crystal, space group, case, method, remark, calculated Eg [eV], lab value
Ga4P3As, Amm2, at 6 GPa, GW (G₀W₀@PBEsol), -, 1.82, "GaP0.75As0.25 (alloy, F-43m): band gap 2.12 eV (300 K, indirect, single-crystal epitaxial film, optical measurement)"
cubic SrZrO3, Pm-3m, at 1.5 GPa, GW (G₀W₀@PBE), -, 4.98, -
AlB7As8, P-6m2, -, rev-vdW-DF2, -, 0.49, -
GeSiO4, Cmmm, -, PW91, -, 3.06, -
CdZnS2, P3m1, -4.5% biaxial strain in the (0001) plane, HSEsol, -, 1.98, -
Mo4Cr2CN, P-3m1, on the lattice of Ti4Cr2CN, TPSS, doubtful, 0.00, -
FePt2Cu, Pmmm, +1% uniaxial strain along [010], GGA-PBEsol, -, 0.00, -
palladium diselenide (PdSe2), -, two-dimensional structure, HSE06@PBE, -, 2.13, -
In2AlP3, P3m1, "+1.6% uniaxial strain along [0001], other dimensions held", HSE, -, 1.75, -
CdI2-type hafnium diselenide, -, at 2 GPa, vdW-DF-cx, -, 0.00, HfSe2 (P-3m1) at ambient pressure: band gap 1.1 eV
Na2AgAsI6, Fm-3m, at 2 GPa, GGA-PBE, doubtful: the gap is so narrow that the bands may be crossed or inverted, 0.04, -
LuNbO4, Cmmm, at 1.5 GPa, HSE06@PBE, -, 4.34, -
Pb2FeBiO6, Fm-3m, at 7.5 GPa, TPSS, not the ground state, 0.00, -
SnSiO4, P21, -, r²SCAN, -, 3.05, -
SnGeSeTe, R3m, +3% uniaxial strain along [0001], GGA-PBE, -, 0.37, -
Sr2HfPbO6, Fm-3m, -, RPBE, -, 2.76, -